First-principles data

## tohdite (HAl₅O₈), Zn_Al (site 1 of 3), 1 out of 10
HSE06 results
calculated largest energy gap near the Fermi level: 5.299 eV
calculated HOMO-LUMO energy gap ΔEHL: 0.531 eV
total spin moment per cell: 1 μ_B
maximum atom-resolved spin moment: 0.265 μ_B

## Sn4S5Se3 (R3m)
HSE06@PBE results
calculated largest energy gap near the Fermi level: 1.359 eV
calculated HOMO-LUMO energy gap ΔEHL: 1.359 eV
measured: SnS1.25Se0.75 (alloy, P-3m1): optical gap 1.71 eV (300 K, piezoreflectance)

## RbKSe₃ (P1), Te_Se (site 2 of 4), 1 out of 18
HSE06 results
calculated largest energy gap near the Fermi level: 1.438 eV
calculated HOMO-LUMO energy gap ΔEHL: 1.438 eV

## Pb₃ZrTi₂O₉ (Pmm2), Cl_O (site 3 of 6), 1 out of 18
HSE06 results
remark: doubtful
calculated largest energy gap near the Fermi level: 3.232 eV
total spin moment per cell: 0.000 μ_B
maximum atom-resolved spin moment: 0.000 μ_B

## rutile MnF₂, Fe_Mn, 1 out of 8
r2SCAN results
calculated largest energy gap near the Fermi level: 1.327 eV
calculated HOMO-LUMO energy gap ΔEHL: 1.259 eV
measured: undoped MnF2 (rutile, P42/mnm): band gap 9.0 eV

## ordered Sn₀.₅Ge₀.₅O (P4/nmm), F_O (next to 4 Sn), 1 out of 16
MS2 results
calculated largest energy gap near the Fermi level: 0.543 eV
calculated HOMO-LUMO energy gap ΔEHL: 0.000 eV

## InGaAl₄N₆ (Cm)
HSE06@PBE results
calculated largest energy gap near the Fermi level: 3.706 eV
calculated HOMO-LUMO energy gap ΔEHL: 3.706 eV

## TeI, sheet
PBEsol+D3 results
calculated largest energy gap near the Fermi level: 0.686 eV
calculated HOMO-LUMO energy gap ΔEHL: 0.686 eV

## ordered Ga₀.₂₅Al₀.₇₅N (P4̄3m), C_N, 1 out of 16
PBEsol+D3(BJ) results
calculated largest energy gap near the Fermi level: 2.532 eV
calculated HOMO-LUMO energy gap ΔEHL: 0.000 eV
measured: Ga0.25Al0.75N (alloy, wurtzite, P63mc): band gap 5.25 eV (film, 300 K, deep-UV photoluminescence)

## SiC (Imm2), neutral v_C, biaxial ε∥ = +2.25% on (110), 32 atoms/cell
PBE results
calculated largest energy gap near the Fermi level: 0.674 eV
calculated HOMO-LUMO energy gap ΔEHL: 0.216 eV
measured: undoped SiC (6H, P63mc): band gap 3.0 eV (UV-Vis-NIR transmission)

## gamma-Sn₃N₄
PBE+D3 results
calculated largest energy gap near the Fermi level: 0.238 eV
calculated HOMO-LUMO energy gap ΔEHL: 0.238 eV
measured: band gap 1.55 eV (γ, spinel)

## WSeTe (P3m1)
HSE06@PBE results
calculated largest energy gap near the Fermi level: 0.944 eV
calculated HOMO-LUMO energy gap ΔEHL: 0.944 eV